When ScLaCN₂O₂ [#156] is calculated with PBEsol, the lowest optical-branch frequency at the BZ center (negative for an imaginary mode) is 124.1 1/cm, the average high-frequency dielectric constant is 4.671, the direction-averaged n(0) is 2.161 and the birefringence (ne − no) is 0.370.
When CaZnAgGa [F-43m] is calculated with PBEsol, the density of electronic states g(E) within roughly 0.2 eV on either side of the Fermi level is 0.405 states/eV per atom, the average band velocity magnitude at EF is 7.720 10⁵ m/s, the Voigt–Reuss–Hill shear modulus is 7.86 GPa, the Young's modulus (Voigt–Reuss–Hill average) is 22.58 GPa, the C11 is 72.62 GPa and the C12 is 53.97 GPa.
We ran CAM-B3LYP+SOC on SiGeO₄ [#15] (remark: doubtful: it includes the strain energy of another functional's geometry) and found that its mixing enthalpy with respect to C2/c SiO₂ and C2/c GeO₂ is 8.250 meV/atom.
We ran vdW-DF3-opt2 on BaCdF4 [Cmc21] and found that its harmonic mean of the directional hole effective masses is 1.964 m_e.
We ran PBEsol on the Mg-Ru-In-Ga compound Mg₂RuInGa₂ [#12] and found that its polycrystalline transverse sound velocity is 2.799 km/s and its Debye temperature from elastic constants is 355.4 K.
When copper manganese tin oxide (CuMn₂SnO₆) [#146] is calculated with r2SCAN, the density of electronic states g(E) within roughly 0.2 eV on either side of the Fermi level is 0.494 states/eV per atom, the spin polarisation in the vicinity of the Fermi level is 100 % and the largest atomic spin magnetic moment is 3.707 μB.
We ran PBEsol on tantalum titanium nitride (TaTi₂N₃) [#157] and found that its atomic volume is 12 Å³/atom.
We ran r2SCAN on LiNbO3-type zinc metagermanate [#161] ([112̄0] axis strained uniaxially by +2%) and found that its energy difference ΔE with respect to the unstrained lattice is 3.820 meV/atom and its σ (uniaxial, tension positive) is 6.454 GPa.
We ran r²SCAN-L on NiBa₂SbO₆ [#225] and found that its atomic volume is 13 Å³/atom.
When the Ca-La-Pd-Zn compound CaLaPdZn [#216] is calculated with PBEsol, the bulk modulus is 59 GPa.
When potassium sodium titanium fluoride (KNaTiF₆) [#149] ((101̄0) plane strained biaxially by +3%) is calculated with GW (G₀W₀@r²SCAN), the calculated minimum direct band gap is 9.931 eV.
When lithium magnesium bromide (Li₂MgBr₄) [#65] (shear strain of +0.75% between the [100] and [001] directions) is calculated with PBEsol (remark: without LO-TO splitting), the highest optical phonon frequency at Γ is 343 1/cm.
When Ir₃CoSb₄Te₄ [#146] is calculated with SevenNet-0 (machine-learned potential), the formation energy is -0.4 eV/atom.
When silver antimonide (Ag₃Sb) [#59] (+2.25% biaxial strain in (010), no Poisson relaxation) is calculated with r2SCAN, the average nearest-neighbour interatomic distance is 2.979 Å, the shortest Ag nearest-neighbour distance is 2.967 Å and the longest Ag–X distance (X = first-shell neighbor) is 3.212 Å.
We ran r2SCAN on ZrS₂ (zirconium(IV) sulfide) [#87] and found that its ρ_calc is 3.160 g/cc, its average nearest-neighbour interatomic distance is 2.539 Å, its lattice parameter a is 13.26 Å, its lattice constant c is 3.714 Å and its average nearest-neighbor distance at the 6-coordinate Zr site is 2.564 Å. Experimentally, ZrS2 (hexagonal, P-3m1) has a density of 3.87 g/cm³.
We ran PBEsol on Al₃N₂Sb [#156] and found that its atomic volume is 15 Å³/atom.
We ran PBEsol on NiAs-type cobalt monoantimonide and found that its Debye temperature from elastic constants is 376.3 K.
We ran PET-MAD-S 1.6 (machine-learned potential) on Au2AgCu [P4/mmm] and found that its Voigt–Reuss–Hill shear modulus is 32.55 GPa, its Young's modulus (Voigt–Reuss–Hill average) is 89.18 GPa, its C11 is 156.3 GPa, its C12 is 86.33 GPa, its C13 is 102.9 GPa and its C33 is 131.6 GPa.
We ran PBEsol on Ba₄O₃F₂ [#12] (remark: doubtful: two programs disagree under PBEsol) and found that its harmonic mean of the directional hole effective masses is 3.039 m_e.
When TaP [I41md] (+1.6% biaxial strain in the (001) plane) is calculated with r2SCAN, the atomic volume is 16 Å³/atom.
When Al₂Na₂SSe₃ [#5] is calculated with r2SCAN, the static dielectric constant is 7.
When Cs3H2F [Immm] is calculated with LDA, the harmonic mean of the directional hole effective masses is 1.043 m_e.
When scandium tin niobium oxide (ScSn₂NbO₆) [#38] is calculated with CAM-B3LYP, the calculated minimum direct band gap is 6.284 eV.
We ran r2SCAN on rubidium beryllium antimonide (RbBeSb) [#187] and found that its formation energy is -0.3 eV/atom.
We ran r2SCAN on AlGa₃N₂Sb₂ [#160] and found that its formation energy is 0.1 eV/atom.
When the Pt-Cu-Zn compound PtCuZn [#107] is calculated with PBEsol, the direction-averaged ρλ is 10.89 10⁻¹⁶ Ω m², the bulk resistivity × MFP, basal plane is 11.22 10⁻¹⁶ Ω m², the product of resistivity and electron mean free path along the c direction is 10.28 10⁻¹⁶ Ω m², the Hill-averaged Poisson ratio is 0.371, the longitudinal wave velocity of the polycrystalline aggregate is 4.290 km/s and the polycrystalline transverse sound velocity is 1.940 km/s.
We ran PBEsol on AlB2-type vanadium diboride and found that its atomic volume is 8 Å³/atom. In experiments on it, the volume is 7.82 Å³/atom (diffraction).
When sodium lanthanum scandium telluride (Na₂LaScTe₄) [#10] is calculated with PBEsol, the atomic volume is 31 Å³/atom.
We ran r²SCAN+SOC on Al₄InSb₂P₃ [#8] and found that its mixing enthalpy with respect to Cm InAl₄Sb₅ and Cm InAl₄P₅ is 50.94 meV/atom.
When the Mo-Ni compound Mo₃Ni₂ [#12] is calculated with PBEsol, the lowest optical-branch frequency at the BZ center (negative for an imaginary mode) is 123.7 1/cm.
We ran MACE-MPA-0+D3(BJ) (machine-learned potential) on Ga₇InSe₆S₂ [#156] ([112̄0] axis strained uniaxially by -2%) and found that its lowest optical-branch frequency at the BZ center (negative for an imaginary mode) is 10.56 1/cm.
When NaLi2F3 [Immm] is calculated with PBEsol, the lowest optical-branch frequency at the BZ center (negative for an imaginary mode) is 23.13 1/cm, the average high-frequency dielectric constant is 1.972 and the direction-averaged n(0) is 1.405.